First-principles data

| formula | space group | case | theory | remark | result | lab value |
|---|---|---|---|---|---|---|
| Al2Cu3GaO6 | C2/m | - | PBEsol | doubtful | harmonic mean of the directional hole effective masses 1.891 m_0 | - |
| epsilon-HfH2 | I4/mmm | +1.6% biaxial strain in the (001) plane, other dimensions held | r2SCAN | - | ρλ perpendicular to the c-axis 19.78 10⁻¹⁶ Ω m²; ρ × λ parallel to the c axis 19.24 10⁻¹⁶ Ω m²; strain energy 4.887 meV per atom; average in-plane normal stress (+ tensile, − compressive) 5.497 GPa | - |
| AgCo2Ta | P4/mmm | - | LDA | doubtful | density of states within about 0.2 eV of the Fermi energy 0.145 states/eV per atom | - |
| GeIn2Li | Fm-3m | - | r2SCAN | - | density of states within about 0.2 eV of the Fermi energy 0.514 states/eV per atom; mean carrier speed at the Fermi energy 6.807 10⁵ m/s | - |
| rock-salt CTa | - | - | PBE | - | atomic volume 11 Å3/atom | volume = 11.04 Å³/atom (diffraction) |
| rock-salt BrRb | - | - | rSCAN | - | bulk modulus B 14 GPa | bulk modulus = 13 GPa (rocksalt, 293 K) |
| Be | P6_3/mmc | at 5 GPa | PBEsol | without LO-TO splitting | highest Γ-point phonon frequency 731 1/cm | - |
| BaCO3 | R3m | [0001] axis strained by +4.5%, remaining dimensions unchanged | PBE+D3(BJ) | - | strain energy 2.838 meV per atom; longitudinal stress in uniaxial tension (+) or compression (−) 1.655 GPa | - |
| HSeY | P-6m2 | uniaxial [11-20] strain of +2.4% | optB86b-vdW | - | calculated Eg (direct) 1.785 eV | - |
| AlB2-type B2Nb | P6/mmm | - | PBEsol | - | bulk modulus B 303 GPa | - |
| Al4P3As | R3m | - | PBEsol | - | static refractive index n(0) averaged over directions 2.934; extraordinary minus ordinary refractive index -0.001 | - |
| hexagonal Cl3La | P6_3/m | - | PET-OMat-S (machine-learned potential) | - | average lattice thermal conductivity at room temperature 1.708 W/m-K; κL (⊥ c, 300 K) 1.393 W/m-K; c-axis phonon thermal conductivity κph at room temperature 2.339 W/m-K; κl,avg (300 K, no isotope scattering) 1.719 W/m-K | - |
| L12 TiIr3 | Pm-3m | - | PBEsol | without LO-TO splitting | highest Γ-point phonon frequency 217 1/cm | - |
| CNb2 | P-3m1 | - | AM05 | - | density of states within about 0.2 eV of the Fermi energy 0.475 states/eV per atom; mean carrier speed at the Fermi energy 3.007 10⁵ m/s | - |
| rock-salt BrK | Fm-3m | - | PBEsol | - | shear modulus (VRH average) 8.15 GPa; polycrystalline Young's modulus (Hill) 20.82 GPa; C11 36.97 GPa; C12 4.80 GPa; C44 4.98 GPa; highest zone-center phonon frequency of the computed cell 122.8 1/cm | shear modulus = 7.85 GPa, Young's modulus = 27 GPa, C11 = 33.3 GPa (single crystal, 298 K), C12 = 5.8 GPa (adiabatic), C44 = 5.07 GPa (cubic, single crystal, 298 K) |
| 2H-SnS2 | P-3m1 | - | PET-OMat-S+D3(BJ) (machine-learned potential) | - | atomic volume 23 Å3/atom | - |
| ordered AlP0.5As0.5 | P-4m2 | ε_biax = +1% in the (001) plane | PBE | - | harmonic mean of the directional hole effective masses 0.276 m_0; strain energy 1.616 meV per atom; average in-plane normal stress (+ tensile, − compressive) 1.153 GPa | - |
| AlCTiW | P6_3mc | - | r2SCAN | - | E_form -0.5 eV atom⁻¹ | - |
| NaCl-type MgSe | - | uniaxial [110] strain of +1.5% | GW (G0W0@PBEsol) | - | calculated band-gap energy 2.7 eV | unstrained MgSe (zinc blende, F-43m): band gap = 4.05 eV (300 K) |
| TiWRuNi | F-43m | - | PBEsol | without LO-TO splitting | highest Γ-point phonon frequency 220 1/cm | - |
| HfN2Ta | P-6m2 | - | r2SCAN | - | density of states within about 0.2 eV of the Fermi energy 0.318 states/eV per atom; mean carrier speed at the Fermi energy 4.999 10⁵ m/s; direction-averaged Drude plasma frequency 4.471 eV; intraband plasma frequency ωp (E ∥ ab) 3.651 eV; bare c-axis plasma frequency ωp,c 5.772 eV; bulk resistivity × MFP, directional mean 13.46 10⁻¹⁶ Ω m² | - |
| BeZnS2 | P3m1 | - | PBEsol | - | atomic volume 17 Å3/atom | - |
| AlB3N4 | P-43m | - | LDA | - | atomic volume 7 Å3/atom | - |
| AlB2N2P | I-4m2 | - | MACE-MPA-0 (machine-learned potential) | - | shear modulus (VRH average) 90.65 GPa; polycrystalline Young's modulus (Hill) 227.9 GPa; C11 313.7 GPa; C12 31.45 GPa; C13 120.1 GPa; C33 236.8 GPa | - |
| rock-salt LaTe | Fm-3m | at 3 GPa | PBEsol | - | bulk resistivity at room temperature 21 μΩ cm | LaTe (NaCl type, Fm-3m) at ambient pressure: resistivity = 50 μΩ cm |
| ZrTa3C4 | Pmmm | - | PET-MAD-S 1.6 (machine-learned potential) | - | atomic volume 12 Å3/atom | - |
| α-GeTe | - | ε_biax = -0.8% in the (0001) plane | PBEsol | - | atomic volume 26 Å3/atom | unstrained GeTe (Fm-3m): volume = 27.16 Å³/atom (diffraction) |
| Ru2CuNi | P3m1 | - | PBE | - | E_form 0.1 eV atom⁻¹ | - |
| IrTa2W | P4/mmm | - | r2SCAN | - | minimum optical phonon frequency ω_min at the Γ point (imaginary modes negative) 109.8 1/cm | - |
| CaF2-type Ga2Pt | - | - | PBE | - | density of states within about 0.2 eV of the Fermi energy 0.376 states/eV per atom; mean carrier speed at the Fermi energy 10.60 10⁵ m/s | - |
| Heusler AlCu2Zr | Fm-3m | - | r2SCAN | - | atomic volume 15 Å3/atom | - |
| C4HfNb3 | Pm-3m | - | PBEsol | doubtful | mixing enthalpy with respect to Fm-3m HfC and Fm-3m NbC -10.80 meV per atom | - |